rVV10 gives C8H16N2O8S2 (P-1) (uniaxial strain ε = -0.5% along [001]) (remark: doubtful) an electron effective mass of 3.60 m0.

rVV10 gives xenon (Fm-3m) a GH of 3.07 GPa, a VRH Young's modulus of 7.85 GPa, a second-order elastic constant C11 of 8.24 GPa, a second-order elastic constant C12 of 4.83 GPa and a second-order elastic constant C44 of 4.54 GPa.

optB88-vdW gives NpPt (Cmcm) (biaxially strained by +1% in the (001) plane) a DOS near EF (about ±0.2 eV) of 3.413 states/eV per atom, a mean carrier speed at the Fermi energy of 1.156 10⁵ m/s, a spin polarisation near the Fermi level of 81.74 % and a largest atomic spin magnetic moment of 3.664 μ_B.

RPA@r²SCAN gives NiMoH6 (R-3m) an E_form of 0.47 eV per atom.

PBEsol predicts that 2H-AgGaO2 (P63/mmc) has a unit-cell edge length a of 2.988 Å, a cell length c of 12.34 Å, a theoretical density of 7.293 g/cm^3 and an avg. NN distance rNN of 2.018 Å.

r²SCAN predicts that In2Al6Sb5As3 (P3m1) (biaxially strained by -1% in the (0001) plane) has a lattice strain perpendicular to the (0001) planes of 0.455 %.

HSE06 predicts that Ta2TiSiC4 (P3m1) (+2% biaxial strain in the (10-10) plane) has a mean atomic volume of 13.1 A^3/atom.

mBEEF predicts that Zr5Mn4Ru (P4/mmm) (remark: doubtful: the run may have ended in a false, metastable or unconverged electronic or spin state) has a net spin moment of 0.65 μB per atom.

vdW-DF-C09 predicts that Mn2Rh3Sb (P-3m1) has a net spin moment of 1.54 μB per atom.

PBEsol predicts that Co3AlNi4 (P2/m) has a mean atomic volume of 10.7 A^3/atom.

rMS-RPBEl predicts that Pb3Ge5Se2Te6 (Cm) (+0.5% uniaxial strain along [100]) has a calculated minimum direct band gap of 0.500 eV.

PET-OMat-S (machine-learned potential) gives YSc4Mn5 (P4/mmm) a second-order elastic constant C11 of 40.37 GPa, a second-order elastic constant C12 of 48.72 GPa, a second-order elastic constant C13 of 28.53 GPa, a second-order elastic constant C33 of 66.36 GPa and a second-order elastic constant C44 of 39.50 GPa.

rev-vdW-DF2 gives Ga2TeSe (P63mc) (-0.8% biaxial strain in the (0001) plane) a strain energy of 1.095 meV per atom and a direction-averaged in-plane stress σip (positive for tension) of -0.741 GPa.

PBEsol predicts that Co2Ir3Al4 (Pmmm) (uud state) has a net spin moment of 0.14 μB per atom.

HSE06 gives Pd20AgAu3 (I4/mmm) (uniaxial strain ε = +2.4% along [110]) a calculated bandgap of 0.00 eV.

BEEF-vdW predicts that NiPtCuAl3 (Pmm2) has a DOS near EF (about ±0.2 eV) of 0.454 states/eV per atom.

HSE06 predicts that Lu4Si3GeO14 (R-3m) has an E_form of -3.12 eV per atom.

MACE-MPA-0+D3(BJ) (machine-learned potential) predicts that GaAs5Se6Te3 (P3m1) (-1.5% biaxial strain in the (0001) plane) has a mean atomic volume of 23.8 A^3/atom.

r²SCAN+rVV10 predicts that H4GeNCl3 (R3) (at the lattice parameters of H4SnNCl3) has a second-order elastic constant C33 of 7.25 GPa, a second-order elastic constant C44 of 6.48 GPa, a νH of 0.218, a vL (polycrystal) of 2.566 km s⁻¹, an isotropic aggregate VS of 1.541 km s⁻¹ and a Debye temperature ΘD from the average sound velocity of 189.7 K.

PBEsol gives LaTiAl2O6 (P4/mmm) (on the lattice of LaYAl2O6) a net spin moment of 0.10 μB per atom.

HISS predicts that C18H10Se4 (P-1) has a calculated minimum direct band gap of 1.420 eV and a hole conductivity effective mass (directional harmonic mean) of 0.668 m0.

r²SCAN+rVV10 predicts that Co3PtGe4 (C2/m) has a mean atomic volume of 13.7 A^3/atom.

r²SCAN gives niobium disilicide (Cmcm) a bulk modulus of 161 GPa. In the lab, NbSi2 (P6222) shows a bulk modulus of 191.5 GPa (single crystal, resonant ultrasound spectroscopy).

MS-B86bl gives Au2Ag3 (R-3m) a calculated bandgap of 0.00 eV.